First-principles data

* ZrTi4Nb3N8 (space group R3m), pressure: 5 GPa: r2SCAN electronic DOS in a window of about ±0.4 eV centered on the Fermi energy 0.392 states/eV per atom
* B20 RhSn, +1% strain applied along the [110] axis: r2SCAN (remark: doubtful) electronic DOS in a window of about ±0.2 eV centered on the Fermi energy 0.231 states/eV per atom
* SnSeTe, sheet: LDA (remark: doubtful) WF 5.62 eV
* RbAu3O2 (space group P-3m1): PBE+D3 m_h* (harmonic average over directions) 0.612 m0
* Ca2TiVO6 (space group P4/mmm), at 6 GPa: CHGNet 0.3.0 (machine-learned potential) atomic volume 11.2 Å3/atom
* GaCuS2 (space group P3m1): PBEsol atomic volume 16.7 Å3/atom [experiment: GaCuS2 (I-42d): volume 18.72 Å³/atom (diffraction)]
* Ge2As2Te5 (space group P-3m1), (0001) plane strained biaxially by -3%, remaining dimensions unchanged: rev-vdW-DF2 mean nearest-neighbor separation 2.869 Å, minimum first-shell coordination distance d_min of Te 2.822 Å, distance from Te to its farthest first-shell neighbor 2.980 Å
* Sr2TiNbO6 (space group P4/mmm), -1.6% strain applied along the [001] axis: PBEsol atomic volume 12.3 Å3/atom
* Fe5B2Si (space group I4/mcm), +1.5% strain applied along the [001] axis: PBE net spin moment 1.11 μ_B/atom [experiment: unstrained Fe5B2Si (tetragonal Cr5B3 type, I4/mcm): saturation moment per atom 1.133 μB (ceramic, 5 K, SQUID magnetometry)]
* W5Ge3 (space group P63/mcm), +0.75% (0001) biaxial strain: PBEsol a 7.420 Å, lattice constant c 5.116 Å, density 15.48 g/cc, mean nearest-neighbor separation 2.557 Å, minimum first-shell coordination distance d_min of W 2.557 Å, distance from W to its farthest first-shell neighbor 3.222 Å
* HgCoAlO4 (space group Imma): r2SCAN maximum local spin moment 0.000 Bohr magnetons
* Mo3InTe3 (space group P63/m), +3% (0001) biaxial strain: PET-OMAD-S (machine-learned potential) elastic strain energy 7.745 meV per atom, average of the two in-plane principal stresses (tension taken as positive) 1.506 GPa